Calculated properties

Sn$_{4}$C$_{9}$Si$_{3}$ [P3m1, No. 156] was studied in r2SCAN, where its density equals 5.241 g/cm³, its mean distance to the nearest neighbour equals 1.904 Å, its lattice constant a equals 3.175 Å, its lattice constant c equals 24.21 Å and its mean distance from the C site to its 4 nearest neighbours equals 1.954 Å. the V-Cu-Sn compound VCu$_{6}$Sn$_{6}$ [Cmmm, No. 65] was studied in PBE, where its formation energy equals 0.1 eV/atom. wurtzite aluminum nitride (under biaxial strain of +2% in the (0001) plane) was studied in MACE-MPA-0 (machine-learned potential), where its volume equals 11 Å³/atom. As measured, unstrained AlN (P63mc) has a volume of 10.43 Å³/atom (diffraction). Within PET-OMat-S (machine-learned potential), the Nb-W-Mo compound NbWMo [P3m1, No. 156] (under biaxial strain of -1% in the (0001) plane) is found to have an energy relative to the unstrained cell of 3.078 meV/atom and a mean in-plane stress, positive in tension of -2.998 GPa.